Computed values

Ca3CoO in Pm-3m, #221 / DFT-HSE06 (remark: doubtful) / volume per atom: 22 A^3/atom
MgLaCu2Sb2 in P-3m1, #164 / WC / volume per atom: 21 A^3/atom
ordered MgS0.25Se0.5Te0.25 in Aem2, #39 / PET-OMat-S (machine-learned potential) / volume per atom: 28 A^3/atom
BiSF in P6_3mc, #186 / rev-vdW-DF2 / volume per atom: 22 A^3/atom
AuAg8 in I4/mmm, #139, (001)-plane biaxial strain: +0.5% / DFT-PBEsol / volume per atom: 17 A^3/atom
U2PN2 in P-3m1 / HSE12 (remark: doubtful) / volume per atom: 17 A^3/atom
HfSnS2Te2 in P-3m1, #164, (0001)-plane biaxial strain: +2% / r²SCAN+D3(BJ) / volume per atom: 27 A^3/atom
MgAg2Mn2O6 in R-3, #148 / DFT-PBEsol / volume per atom: 11 A^3/atom
Rh2Sn3Pb in Fmm2, #42 / HSE12 / volume per atom: 20 A^3/atom
IrCu11 in P-62m, #189 / DFT-r2SCAN / volume per atom: 12 A^3/atom
Cu3CoPtNi in P4mm, #99 / AM05 / volume per atom: 12 A^3/atom
ordered Sc0.375Ga0.25Al0.375N in Cmm2, #35 / PET-OMAD-S (machine-learned potential) / volume per atom: 12 A^3/atom
LaSn2BiO6 in R-3, +1% uniaxial strain along [11-20] / DFT-PBEsol / volume per atom: 16 A^3/atom
Cd4SnS5 in R-3m, #166 / DFT-PBEsol / volume per atom: 20 A^3/atom
fcc wolfram / DFT (LDA) / volume per atom: 16 A^3/atom [experiment: W (Im-3m): volume 15.85 Å³/atom (diffraction)]
CrSn12 in Im-3, #204 / HSE12s (remark: doubtful) / volume per atom: 26 A^3/atom
Sr4ZnO5 in I4/m, #87 / B1WC / volume per atom: 15 A^3/atom
RhPt5Ru4 in P4/mmm, #123 / DFT-HSE06 / volume per atom: 14 A^3/atom
Sc3AlO in Pm-3m, #221, (111)-plane biaxial strain: -3% / DFT-PBEsol / volume per atom: 16 A^3/atom
Ge5Si8C in R3m, #160, (0001)-plane biaxial strain: -2% / DFT-PBEsol / volume per atom: 19 A^3/atom
CsCu2P in I4_1/amd, #141, under 1 GPa pressure / DFT-PBEsol / volume per atom: 29 A^3/atom
Fe2Pd3Ni3 in Pmmm, #47, (001)-plane biaxial strain: -2% / EAM (force field) / volume per atom: 13 A^3/atom
In4SnSb2Se in I-42m / vdW-DF-C09 / volume per atom: 34 A^3/atom
CB4Cl6O in R3m, at 1.5 GPa / r²SCAN+D4 / volume per atom: 19 A^3/atom [experiment: CB4Cl6O (R3m) at ambient pressure: volume 22.69 Å³/atom (292 K, diffraction)]
Co2AgCu2In in P3m1 / PET-OMat-S (machine-learned potential) / volume per atom: 14 A^3/atom
ordered Ca4Mg2.5Zn0.5 in Cmmm, #65, under 1 GPa pressure / PET-OMAD-S (machine-learned potential) / volume per atom: 30 A^3/atom
GdSF in P4/nmm / DFT-r2SCAN / volume per atom: 17 A^3/atom [experiment: volume 16.75 Å³/atom (diffraction)]
Hf6GaAs2 in P3 / DFT-PBEsol / volume per atom: 19 A^3/atom
C7H5AtO2 in P21 / r²SCAN+D3(BJ) / volume per atom: 12 A^3/atom
Nb15Al in Pm-3m, #221 / GFN1-xTB (tight binding) / volume per atom: 18 A^3/atom
BaMnOsO6 in P-31m, #162 / PET-OMat-S (machine-learned potential) / volume per atom: 15 A^3/atom
Nb2V3Mo in R-3m, #166 / PET-OMAD-S (machine-learned potential) / volume per atom: 15 A^3/atom